Computed values

According to DFT-LDA, VTe2 in Pa-3 has an average volume per atom of 24 A^3/atom. When VTe2 (C2/m) is measured, the volume is 24.47 Å³/atom (diffraction).
According to MACE-MPA-0 (machine-learned potential), TiCo2Sn in P4/mmm (+0.5% equibiaxial strain in (001)) has a strain-induced change in total energy of 0.574 meV atom⁻¹ and an average in-plane stress (tensile positive) of 1.302 GPa.
At the PET-OMat-S (machine-learned potential) level, In2Ga2Bi2AsSb in C2 shows an enthalpy of formation of -0.1 eV atom⁻¹.
According to HSE06 hybrid DFT, PdSe6Br2 in P-1 has a calculated band gap E_g of 1.5 eV.
At the HSE06 hybrid DFT level, Nb2W4C3N3 in P3m1 shows an enthalpy of formation of -0.4 eV atom⁻¹.
According to PBEsol+SOC, CoPt7 in Fm-3m (spin-polarized, FM) (remark: doubtful) has a magnetization M of 0.5 μ_B/atom.
At the r2SCAN meta-GGA level, VIr4Pd3 in I4/mmm shows an average DOS within approximately ±0.2 eV of the Fermi level of 0.851 states/eV per atom, a shear modulus (VRH average) of 137.4 GPa, a modulus of elasticity (Hill average) of 354.3 GPa, an elastic stiffness c11 of 431.5 GPa, an elastic stiffness c12 of 216.9 GPa and an elastic stiffness c13 of 205.0 GPa.
At the r2SCAN meta-GGA level, vacancy-ordered double perovskite Cs2SnCl6 shows an electron effective mass m* of 0.61 mₑ.
At the CHGNet 0.3.0 (machine-learned potential) level, ScCr2AlO6 in R3 shows a shear modulus (VRH average) of 72.62 GPa, a modulus of elasticity (Hill average) of 190.6 GPa, an elastic stiffness c11 of 277.2 GPa, an elastic stiffness c12 of 135.9 GPa, an elastic stiffness c13 of 118.7 GPa and an elastic stiffness c33 of 230.1 GPa.
At the r2SCAN meta-GGA level, Mg3PdAu5Zn3 in Imm2 (uniaxial strain ε = +1% along [100]) shows an average volume per atom of 16 A^3/atom.
According to GFN1-xTB (tight binding), B2AsN in P-4m2 has a speed of sound (shear waves, polycrystal) of 5.979 km s⁻¹ and a θ_D from elastic constants of 934.0 K.
According to rev-vdW-DF2, Ge3S4Te2 in P3m1 (+1% biaxial (0001) strain at constant perpendicular cell length) has an average DOS within approximately ±0.2 eV of the Fermi level of 0.483 states/eV per atom, a strain-induced change in total energy of 2.010 meV atom⁻¹ and an average in-plane stress (tensile positive) of 1.462 GPa.
At the DD-RSH-CAM level, Mg2ZnGeO4 in C2/m shows a calculated minimum vertical band gap of 4.290 eV and a median optical excitation energy of 8.756 eV.
At the DFT (PBEsol) level, Co3CuAl6 in P3m1 shows an average volume per atom of 14 A^3/atom.
At the DFT-LDA level, SrRu2Ge2 in I4/mmm shows a calculated band gap E_g of 0.0 eV.
According to RS-DDH, C4H3N3 in Pc (external pressure of 1.5 GPa) has a calculated band gap E_g of 6.8 eV.